DFT results

[DFT (PBEsol)] InGa2P3 (space group I-4m2), at 4 GPa: V/N = 21 Å3/atom
[r²SCAN+SOC] orthorhombic La2PtAuZn4 intermetallic (space group Amm2): V/N = 20 Å3/atom
[r2SCAN meta-GGA] trigonal Ga2NP (space group P3m1), biaxially strained by +2.4% in the (10-10) plane: V/N = 16 Å3/atom
[PET-OMAD-S (machine-learned potential)] tetragonal silver mercury iodide (space group P-42m): V/N = 36 Å3/atom [experiment: volume 36.41 Å³/atom (diffraction)]